DFT results

Crystal & Space group & Case & experimental value & Theory & Mean atomic volume [A^3/atom] \\
\hline
beta-YPS & - & [010] axis strained uniaxially by +1.5% & unstrained Y2Si2O7 (C2/m): volume = 12.91 Å³/atom (100 K, diffraction) & DFT (PBEsol) & 13.0 \\
Al₃B₅N₈ & P3m1, #156 & - & - & r2SCAN+D3(BJ) & 10.1 \\
ordered CdS₀.₅Se₀.₅ & P3m1, #156 & under biaxial strain of +2.4% in the (10-10) plane & - & PET-OMat-S (machine-learned potential) & 28.6 \\
NiCo₃Si₈ & C2/m, #12 & [001] axis strained uniaxially by -3.6% & - & DFT (PBE) & 12.8 \\
wurtzite aluminium arsenide & - & - & AlAs (F-43m): volume = 22.67 Å³/atom (diffraction) & DFT (PBEsol) & 23.0 \\
Ag₇Au & Pmm2, #25 & - & - & MACE-MPA-0 (machine-learned potential) & 18.0 \\
Ti2ZrCN2 & P3m1 & +1% uniaxial strain along [1-100] & - & DFT (PBEsol) & 10.5 \\
W₂Ta₂HfC₅ & Imm2, #44 & [010] axis strained uniaxially by +2.4% & - & DFT (PBEsol) & 11.0 \\
ordered Ge₀.₇₅Si₀.₂₅ & P3m1, #156 & under biaxial strain of -0.75% in the (0001) plane & - & r2SCAN meta-GGA & 21.7 \\
6H-zinc monoselenide & P6₃mc, #186 & - & ZnSe (F-43m): volume = 22.76 Å³/atom (diffraction) & PET-MAD-S 1.6 (machine-learned potential) & 22.7 \\
La2Ti2O7 & Cmc21 & +1% biaxial strain in the (001) plane & unstrained La2Ti2O7 (P21): volume = 12.65 Å³/atom (diffraction) & DFT (PBEsol) & 12.6 \\
Al₂Ga₃InN₆ & Cm, #8 & [100] axis strained uniaxially by -1% & - & DFT (PBEsol) & 11.6 \\
rhombohedral GeSe & R3m & - & GeSe (Pnma): volume = 22.57 Å³/atom (diffraction) & PW91 & 23.7 \\
ZnCd₂Se₃ & P3m1, #156 & - & - & DFT-LDA & 25.1 \\
GaZn₃Ni₃Sb & Amm2, #38 & under biaxial strain of -1.2% in the (001) plane & - & DFT (PBEsol) & 13.4 \\
Pt₃Cs₂S₂Se₂ & Fmm2, #42 & - & - & DFT (PBEsol) & 27.5 \\
VInPb₂O₆ & Pmm2, #25 & - & - & rev-vdW-DF2 & 14.7 \\
GeSiO4 & P-421m & +2.4% biaxial strain in the (001) plane & - & rigid-ion Morse (force field) & 9.2 \\
RuAsP & Pmn21 & -2.25% uniaxial strain along [001] & - & DFT (PBE) & 15.7 \\
Co₆NbGe₃Si₃ & P6mm, #183 & - & - & DFT (PBEsol) & 12.0 \\
SiGe & Cm & - & - & Tersoff (force field) & 21.3 \\
Hg₂AsF & R3m, #160 & at 3 gigapascals & - & DFT (PBE) & 20.5 \\
rutile tin(IV) oxide & P4₂/mnm, #136 & - & volume = 11.92 Å³/atom (diffraction) & DFT (PBEsol) & 12.2 \\
Al₂LuYO₆ & I-42m, #121 & at 20 gigapascals & - & DFT (PBE) & 9.3 \\